DFT results

Crystal, Symmetry, Case, Functional, Calculated electronic band gap [eV], measured
chalcopyrite lithium indium telluride, I-42d, -, r²SCAN0, 3.23, "band gap = 1.5 eV (tetragonal, direct)"
Ti3O5(OH)2 (hydrogen trititanate), C2/m, -, r²SCANh, 4.52, "Ti3O5(OH)2 (layered trititanate, C2/m): band gap = 3.65 eV (nanostructure, UV-vis diffuse reflectance)"
Ruddlesden–Popper Sr3Ti2O7, -, on the r2SCAN structure, HSE, 3.43, band gap = 3.2 eV (layered perovskite)
K2NiF4-type strontium orthotitanate, -, -, PBE+D3, 2.03, "band gap = 3.52 eV (powder, 295 K, diffuse reflectance)"